Computed values

PET-MAD-S 1.6 (machine-learned potential) predicts that L12 Ni<sub>3</sub>Si has an average volume per atom of 10.4 Å³/atom.

GGA-PBE gives IrRh (P4/mmm) an average volume per atom of 14.3 Å³/atom.

PET-OMAD-S (machine-learned potential) gives SnNaP (P6<sub>3</sub>mc) an average volume per atom of 25.0 Å³/atom.

PET-OMAD-S (machine-learned potential) predicts that zincblende CdTe (F-43m) (+1% equibiaxial strain in (001)) has an average volume per atom of 34.5 Å³/atom. When unstrained CdTe (F-43m) is measured, the volume is 34.01 Å³/atom (diffraction).